## rhombohedral NiCoSi₄ [R3̄m]
DFT (LDA) results
volume: 12.5 Å³/atom

## Sr3SnTi2O9 [Cmmm], +1.6% biaxial strain in the (001) plane
rigid-ion Morse (force field) results
volume: 12.8 Å³/atom

## PbLa2TiO6 [R-3]
DFT-PBE results
volume: 15.4 Å³/atom

## BaPbZr2O6 [Pmm2]
PET-MAD-S 1.6 (machine-learned potential) results
volume: 14.8 Å³/atom

## A15 Ta3Si [Pm-3n]
DFT (LDA) results
volume: 15.9 Å³/atom

## monoclinic GaAlSe₃ [C2/m]
DFT-PBE results
volume: 23.1 Å³/atom

## trigonal HgBe₃S₂Te₂ [P3m1]
DFT-PBEsol results
volume: 20.8 Å³/atom

## tetragonal SrMnBi₂ [P4/nmm]
PET-OMat-S (machine-learned potential) results
volume: 30.3 Å³/atom
observed: SrMnBi2 (I4/mmm): volume = 30.32 Å³/atom (diffraction)

## hexagonal WMoS₄ [P6̄m2], at 4 gigapascals
MACE-MPA-0+D3(BJ) (machine-learned potential) results
volume: 16.9 Å³/atom

## orthorhombic LiC [Immm], biaxially strained by +1.2% in the (001) plane
DFT-PBEsol results
volume: 11.6 Å³/atom
observed: unstrained LiC (Immm): volume = 11.99 Å³/atom (diffraction)

## 2H-SiGe
DFT-PBE results
volume: 22.1 Å³/atom

## rhombohedral CsLaCl₄ [R3̄m], at 3 gigapascals
DFT-PBE results
volume: 31.0 Å³/atom

## InBP2 [R3m], -2.4% biaxial strain in the (0001) plane
DFT-PBE results
volume: 17.9 Å³/atom

## hexagonal ZrCo₆Si₆ [P6/mmm]
BLYP results
volume: 12.7 Å³/atom

## trigonal K₃B₂Nb₃O₁₂ [P31m], biaxially strained by +2.4% in the (0001) plane
DFT-PBEsol results
volume: 13.6 Å³/atom
observed: unstrained K3B2Nb3O12 (P31m): volume = 13.16 Å³/atom (diffraction)

## tetragonal TaAs₂ [I4/mmm]
rev-vdW-DF2 results
volume: 17.0 Å³/atom